Calculated properties

MACE-MPA-0 (machine-learned potential) predicts that FeSn2TaO8 (space group Immm, no. 71) (remark: not the ground state; without LO-TO splitting) has a highest Γ-point phonon frequency of 760 cm^-1.
GGA-PBEsol gives KH2PO3Se (space group Cm, no. 8) ([100]–[010] shear strain: +2.4%) an electron effective mass of 0.43 mₑ.
In the lab, Ne (Fm-3m) shows a band gap of 21.58 eV (at an unstated temperature, by optical transmission, on a film). HSE06+D3 predicts that Ne (space group Fm-3m, no. 225) has a theoretical bandgap of 14.71 eV.
r²SCAN predicts that Nb2Ni5Al (space group Pmmm, no. 47) has an average DOS within approximately ±0.2 eV of the Fermi level of 1.079 states/eV per atom.
r²SCAN predicts that Na2ZnBr4 (space group Cmmm, no. 65) (under biaxial strain of +2% in the (001) plane) has a strain energy per atom of 2.113 meV atom⁻¹ and a mean in-plane stress σ∥ (positive = tensile) of 0.633 GPa.
PET-OMat-S (machine-learned potential) gives V4Mo3Cu (space group P4/mmm, no. 123) a volume of 14.1 Å3/atom.
PET-OMAD-S (machine-learned potential) gives In4GaAs4Bi (space group R3m, no. 160) a formation energy per atom of -0.15 eV per atom.
PBEsol+DMFT predicts that Cr8Co (space group I4/mmm, no. 139) (under biaxial strain of +4.5% in the (001) plane) has a maximum long-time d-shell magnetic moment in the paramagnetic phase of 0.999 μ_B and a largest instantaneous d-electron local moment of 2.074 μ_B.
PET-OMat-S (machine-learned potential) predicts that Ti2Ni7 (space group Fmmm) (remark: without LO-TO splitting) has a highest Γ-point phonon frequency of 442 cm^-1.
EAM (force field) predicts that Ag4Au4Al (space group Cm, no. 8) (under biaxial strain of -1% in the (001) plane) has a volume of 16.7 Å3/atom.
r2SCAN+SOC gives ZrCr2SiC4 (space group P3m1, no. 156) a theoretical bandgap of 0.00 eV.
PET-OMAD-S (machine-learned potential) gives CaSi2 (space group P4332, no. 212) a lowest zone-center optical phonon frequency (negative if imaginary) of 65.36 cm^-1.